Calculations on NbSi3C3Sn in P3m1, No. 156 with rev-vdW-DF2 yield an E_f of 0.1 eV/atom.

With GGA-PBE, we obtain for Cd2MgS2Se in P3m1, No. 156 an E_f of -0.9 eV/atom.

Calculations on NiPtCuAl in F-43m, No. 216 with WC (remark: doubtful: it includes the strain energy of another functional's geometry) yield an E_f of -0.4 eV/atom.

Calculations on VSiO4 in I41md, No. 109 with DFT-LDA yield an E_f of -3.0 eV/atom.

Calculations on CoNi2Al2 in Imm2, No. 44 with GGA-PBEsol yield an E_f of -0.3 eV/atom.

With GGA-PBE, we obtain for RuCo2PdSi8 in P4/mmm, No. 123 an E_f of -0.4 eV/atom.

With revTPSS, we obtain for Ti2Sn in P63/mmc, No. 194 an E_f of -0.5 eV/atom.

With revPBE, we obtain for HfTaO4 in I41/a (remark: doubtful: it includes the strain energy of another functional's geometry) an E_f of -2.6 eV/atom.

With PET-OMat-S (machine-learned potential), we obtain for Ni3Cu in P-6m2, No. 187 an E_f of 0.0 eV/atom.

With PET-OMat-S (machine-learned potential), we obtain for GeBiSbSe4 in R3m, No. 160 (remark: doubtful: it relaxed to a cell whose proportions differ from the given one's by over 8%) an E_f of 0.0 eV/atom.

With r²SCAN, we obtain for La2FeO4 in I4/mmm, No. 139 (remark: doubtful: it includes the strain energy of another functional's geometry) an E_f of -3.0 eV/atom.

Calculations on W4Ag in I4/mmm, No. 139 with GGA-PBEsol yield an E_f of 0.5 eV/atom.

Calculations on ordered Zr0.75Hf0.25O2 in P4/mmm, No. 123 with r²SCAN yield an E_f of -3.7 eV/atom.

Calculations on InSb in P4/mmm, No. 123 (relaxed from Cmmm) with r²SCAN yield an E_f of 0.1 eV/atom. Experimentally, InSb (cubic, F-43m) has a formation enthalpy of -30.5 kJ/mol (298 K).

Calculations on Au4Ag5Sn3 in P3m1 with GGA-PBEsol yield an E_f of -0.1 eV/atom.

With rSCAN, we obtain for SiSb2 in Pa-3, No. 205 an E_f of 0.3 eV/atom.

With rVV10, we obtain for SnZnO2 in P21/m an E_f of -1.3 eV/atom.

Calculations on Co3Ni4Al4 in P3m1, No. 156 with DFT-LDA yield an E_f of -0.4 eV/atom.

Calculations on InGa2As3 in Imm2, No. 44 with r²SCAN (remark: doubtful: it includes the strain energy of another functional's geometry) yield an E_f of -0.4 eV/atom.

With GGA-PBE, we obtain for SnS2 in I-42d, No. 122 (remark: doubtful: it relaxed to a cell whose proportions differ from the given one's by over 8%) an E_f of -0.3 eV/atom. In experiments on SnS2 (P-3m1), the formation enthalpy is -150 kJ/mol (298 K, thermochemical tables).

Calculations on ordered ReS0.25Se1.25Te0.5 in Pm, No. 6 with PBE+D3(BJ) yield an E_f of -0.1 eV/atom.

Calculations on Pb2LaNbO6 in C2/m, No. 12 with SCAN (remark: doubtful: it includes the strain energy of another functional's geometry) yield an E_f of -2.5 eV/atom.

With GGA-PBE, we obtain for Ta4FeP in P4/mcc, No. 124 an E_f of -0.4 eV/atom.

With DFT-LDA, we obtain for Zr3As in P63/mmc (remark: doubtful: it includes the strain energy of another functional's geometry) an E_f of -0.5 eV/atom.